Calculated properties

Within r2SCAN, CdOsBr6 (R-3) is found to have a volume per atom of 27.0 Å³/atom.
Within GFN1-xTB (tight binding), W2MoReSe8 (Imm2, no. 44) (remark: doubtful: it relaxed to a cell whose proportions differ from the given one's by over 8%) is found to have a volume per atom of 19.0 Å³/atom.
Within PBEsol, KAg2BiCl6 (R-3, no. 148) (remark: doubtful) is found to have an orientationally averaged effective hole mass (harmonic average) of 3.268 m₀.
Within PBEsol, Cs2LiLuI6 (Fm-3m, no. 225) is found to have a me* of 0.74 m₀.
Cs2NbBr6 (C2/m, no. 12) was studied in PBEsol, where its volume per atom equals 33.4 Å³/atom.
Within optB88-vdW, ordered CaSn0.5Ge0.5O3 (I4/m, no. 87) is found to have a volume per atom of 12.0 Å³/atom.
Within PBEsol, MgRuIrSn (F-43m) is found to have a lowest optical phonon frequency at Γ (imaginary shown as negative) of 149.9 cm^-1.
Within PET-OMat-S (machine-learned potential), Pb3Sn3S2Se4 (P-3m1) is found to have an arithmetic mean of the Voigt and Reuss shear moduli of 23.71 GPa, a modulus of elasticity (Hill average) of 60.98 GPa, an elastic stiffness c11 of 77.26 GPa, an elastic stiffness c12 of 25.71 GPa, an elastic stiffness c13 of 39.04 GPa and an elastic stiffness c33 of 65.98 GPa.
Within HSE06, MnTe3 (P21/m) (remark: doubtful: it includes the strain energy of another functional's geometry) is found to have a formation energy per atom of -0.03 eV atom⁻¹.
MnCo4Pd (P2/m) was studied in N12 (remark: doubtful: it includes the strain energy of another functional's geometry), where its formation energy per atom equals 0.11 eV atom⁻¹.
YGeNO2 (Imma, no. 74) was studied in HSE06, where its calculated Eg (direct) equals 2.880 eV and its orientationally averaged effective hole mass (harmonic average) equals 0.730 m₀.
Within PET-MAD-S 1.6 (machine-learned potential), CsMgAlP2 (C2/m, no. 12) (remark: without LO-TO splitting) is found to have an ω_max(Γ) of 425 cm^-1.
HfFe4Co (F-43m, no. 216) was studied in optB88-vdW (remark: doubtful: it includes the strain energy of another functional's geometry), where its formation energy per atom equals -0.12 eV atom⁻¹.
Within HSE06, AgCuInGaSe4 (I-4) (+1% biaxial strain in the (100) plane) is found to have a volume per atom of 25.1 Å³/atom.
Within r2SCAN+SOC, W3In (P4/mmm, no. 123) is found to have a mean density of states in a window of roughly ±0.2 eV centred on EF of 0.533 states/eV per atom.
V2GaC (P63/mmc) was studied in PBEsol, where its formation energy per atom equals -0.60 eV atom⁻¹.
Within HISS, Ca3Ag2Ga (P4/mmm) (remark: doubtful) is found to have an elastic stiffness c11 of 54.08 GPa, an elastic stiffness c12 of 21.96 GPa and an elastic stiffness c33 of 52.13 GPa.
Rh2Pt5 (C2/m, no. 12) (-1% [100] uniaxial strain) was studied in PET-OMAD-S (machine-learned potential), where its volume per atom equals 14.5 Å³/atom.
Within r2SCAN, Mg2VO3 (Immm, no. 71) (-2% [010] uniaxial strain) is found to have a me* of 0.41 m₀.
Within PBEsol, IrCo6Ni5 (Cmmm, no. 65) is found to have a mean density of states in a window of roughly ±0.4 eV centred on EF of 1.226 states/eV per atom, a spin polarization ratio near the Fermi energy of -49.19 %, an arithmetic mean of the Voigt and Reuss shear moduli of 122.9 GPa, a modulus of elasticity (Hill average) of 315.3 GPa, a largest atomic spin magnetic moment of 1.703 Bohr magnetons and a Poisson's ratio (Hill) of 0.283.
ScTaNi4Ga2 (P-6m2, no. 187) was studied in HSE06, where its formation energy per atom equals -0.51 eV atom⁻¹.
β-HgS (F-43m) (-0.75% biaxial strain in the (001) plane) was studied in HSE06, where its calculated Eg (direct) equals 0.404 eV. In experiments on HgS (F-43m), the optical gap is 0.54 eV (film, absorption edge from transmission and reflection).
Within r2SCAN, L12 Pt3Ge (Pm-3m) is found to have an elastic stiffness c44 of 59.44 GPa, a Poisson's ratio (Hill) of 0.393, a longitudinal wave velocity of the polycrystalline aggregate of 4.082 km/s, a S-wave velocity of the polycrystalline material of 1.712 km/s and a θD^el of 232.6 K.
Within HSE06+D3, C4H20Cl6Ir2O6 (P-1, no. 2) (+3% [100] uniaxial strain) is found to have a maximum first-shell bond length around carbon of 1.091 Å and a mean ε_trans of -0.601 %.